LiSrAlF6 [P-31c] by revPBE+D3 => bulk modulus 58 GPa
C15 Laves phase TaV2 by vdW-DF2 => bulk modulus 181 GPa [measured: bulk modulus 194 GPa (resonant ultrasound spectroscopy)]
rock-salt TiN [Fm-3m] by r2SCAN, Reuss's bound at 300 K => bulk modulus 284 GPa [measured: bulk modulus 325 GPa (cubic)]
Zr2InC MAX phase [P6_3/mmc] by PBEsol, Reuss's bound at 300 K, on the crystal relaxed again in that => bulk modulus 124 GPa [measured: bulk modulus 127 GPa (211 MAX phase, hexagonal, powder, high-pressure XRD in DAC)]
hexagonal La2O3 [P-3m1] by optB86b-vdW, Reuss's bound, as under hydrostatic pressure => bulk modulus 114 GPa [measured: bulk modulus 113 GPa (powder, high-pressure equation of state)]
orthorhombic BeSiN2 [Pna2_1] by SCAN => bulk modulus 237 GPa
Re2P [Pnma] by vdW-DF-cx => bulk modulus 319 GPa [measured: bulk modulus 304 GPa (powder)]
Al2W3O12 [Pbcn] by revTPSS, Reuss's bound, as under hydrostatic pressure => bulk modulus 55 GPa
C14 Laves phase TiCr2 by revTPSS => bulk modulus 216 GPa [measured: bulk modulus 159 GPa (C14)]
Ni3Si [Pm-3m] by BEEF-vdW => bulk modulus 203 GPa
gray As [R-3m] by PBE+D3 => bulk modulus 56 GPa [measured: bulk modulus 41.2 GPa (single crystal, single-crystal X-ray diffraction in helium at room temperature)]
ZrB12 [Fm-3m] by vdW-DF-cx => bulk modulus 233 GPa [measured: bulk modulus 234 GPa (from elastic constants measured at low temperature)]
gamma'-MoC [P6_3/mmc] by BEEF-vdW => bulk modulus 327 GPa
hcp Y [P63/mmc] by rev-vdW-DF2 => bulk modulus 42 GPa [measured: bulk modulus 41.2 GPa (298 K)]
B2 CsBr by LDA => bulk modulus 21 GPa [measured: bulk modulus 15.8 GPa (295 K, average of room-temperature measurements in Landolt-Börnstein)]
NaCl-type YS by HSEsol => bulk modulus 108 GPa [measured: bulk modulus 96.95 GPa]
perovskite KMgF3 by BEEF-vdW => bulk modulus 63 GPa [measured: bulk modulus 75.6 GPa (cubic perovskite, 298 K, adiabatic, from single-crystal elastic constants, ultrasonic pulse)]
Ge-I by OFR2 => bulk modulus 63 GPa [measured: bulk modulus 75 GPa (diamond, single crystal, adiabatic)]
Er [P63/mmc] by BEEF-vdW => bulk modulus 47 GPa [measured: bulk modulus 44.4 GPa (hexagonal)]
antifluorite Be2C by PBEsol => bulk modulus 206 GPa
K2Mg(CO3)2 [R-3m] by BEEF-vdW => bulk modulus 52 GPa [measured: bulk modulus 57 GPa (single crystal, synchrotron single-crystal XRD in a diamond-anvil cell)]
coulsonite (FeV2O4) by HSE06 => bulk modulus 182 GPa
rocksalt YbSe [Fm-3m] by vdW-DF-cx => bulk modulus 59 GPa [measured: bulk modulus 61 GPa (powder, high-pressure X-ray diffraction)]
rutile-type MnF2 by revPBE+D3 (remark: D3 may have made this false) => bulk modulus 84 GPa [measured: bulk modulus 85 GPa (rutile, 298 K, pressure derivative fixed at 4.2, high-pressure X-ray diffraction)]